Compound, Symmetry, System, Method, Remark, Result, measured
TlLiSSe, #24, -, evGW@r²SCAN, -, computed smallest direct gap 2.322 eV, -
rubidium aluminum fluoride RbAlF₄, #123, -, HSE06, -, computed smallest direct gap 9.715 eV, -
ceria (CeO₂), #225, -3% biaxial strain in the (110) plane, HSE06, -, computed smallest direct gap 3.735 eV, "unstrained CeO2 (fluorite, Fm-3m): smallest direct gap 3.37 eV (powder, diffuse reflectance)"
Ag2CdGeS4, I-42m, +2% uniaxial strain along [100], HSE06, -, "computed smallest direct gap 1.605 eV; energy relative to the unstrained cell 0.949 meV/atom; uniaxial stress, positive in tension 0.667 GPa", "unstrained Ag2CdGeS4 (orthorhombic, Pna2_1, Pna21): band gap 2.32 eV"
beryllium zinc selenide BeZnSe₂, #115, -1% uniaxial strain along [001], HSE06, -, computed smallest direct gap 3.561 eV, -
indium nitride InN, -, -1.6% uniaxial strain along [11-20], PBE0, -, "computed smallest direct gap 1.333 eV; energy relative to the unstrained cell 2.316 meV/atom; uniaxial stress, positive in tension -2.853 GPa", unstrained InN (P63mc): band gap 0.7 eV (approximate)
Sc₂SSe₂, #71, -1.5% biaxial strain in the (001) plane, HSE06, -, computed smallest direct gap 1.752 eV, -
titanium tin selenide TiSn₂Se₆, #12, -2% biaxial strain in the (001) plane, HSE06, doubtful, computed smallest direct gap 0.899 eV, -
ZrRhP, F-43m, -, GW (G0W0@PBEsol), "doubtful: the step to a band edge, which was taken from another method's bands, may not hold here", computed smallest direct gap 1.806 eV, -
4H-SnS2, P63mc, +1.12% shear strain between [1-100] and [0001], HSE06+D3(BJ), -, computed smallest direct gap 2.410 eV, unstrained SnS2 (P-3m1): smallest direct gap 2.88 eV (optical measurement)
ZnSiPSb, #9, -1.5% biaxial strain in the (001) plane, HISS+SOC, -, computed smallest direct gap 1.777 eV, -
rubidium sodium lithium selenide Rb₂NaLiSe₂, #115, on the lattice of Cs2NaLiSe2, evGW@r²SCAN, -, computed smallest direct gap 4.325 eV, -
Sr2HfSnO6, C2/m, -, r²SCAN+rVV10, -, computed smallest direct gap 5.064 eV, -
InB3N4, P-43m, +2% biaxial strain in the (111) plane, HSE06, -, computed smallest direct gap 4.490 eV, -
cesium sodium zinc phosphide CsNaZn₂P₂, #164, -, evGW@r²SCAN, -, computed smallest direct gap 1.920 eV, -
PoGa₂Te₄, #87, -, r²SCAN+D3(BJ), -, computed smallest direct gap 1.376 eV, -
CdMg4O5, I-4m2, -, LDA, -, computed smallest direct gap 1.818 eV, -
thallium copper indium chloride TlCu₂InCl₆, #148, at 2 GPa, HSE06, -, computed smallest direct gap 3.239 eV, -
sodium potassium oxide NaKO, #160, -, HSEsol, -, computed smallest direct gap 2.902 eV, -
thallium sulfide Tl₂S, #164, on the lattice of Tl2Se, r2SCAN, -, computed smallest direct gap 0.540 eV, unstrained Tl2S (R-3): band gap 1.0 eV (approximate)
Li-Be-Zr-Au compound LiBeZrAu, #216, -, GW (G0W0@PBEsol), -, computed smallest direct gap 1.357 eV, -
K₆H₄IBr, #12, -, r2SCAN, -, computed smallest direct gap 4.123 eV, -
Al₃GaP₃Sb, #38, on the lattice of GaAl3P3As, N12-SX, -, computed smallest direct gap 1.055 eV, -
cesium calcium magnesium phosphide Cs₂CaMgP₂, #115, -, PBEsol, -, computed smallest direct gap 1.590 eV, -
HfS2, R-3m, -, HISS, -, computed smallest direct gap 3.340 eV, -
wolframite-type GaTaO4, P2/c, +1.2% biaxial strain in the (001) plane, GLLB-SC, -, computed smallest direct gap 6.196 eV, -
Cd₂Ge₂AsP₃, #5, "+2% uniaxial strain along [100], other dimensions held", r²SCAN+rVV10, -, computed smallest direct gap 0.859 eV, -
Zn₄STe₃, #25, -, PBEsol, -, computed smallest direct gap 0.914 eV, -
W₂SO₅, #99, +1.5% biaxial strain in the (110) plane, PBE0, -, computed smallest direct gap 2.584 eV, -
Y₂O₂Te, #139, -, M06-HF, -, computed smallest direct gap 7.894 eV, -
SnGe₃O₄, #6, -, evGW0@PBEsol, -, computed smallest direct gap 2.361 eV, -
ZnAgCuSiSTe₃, #1, -, r2SCAN, -, computed smallest direct gap 0.607 eV, -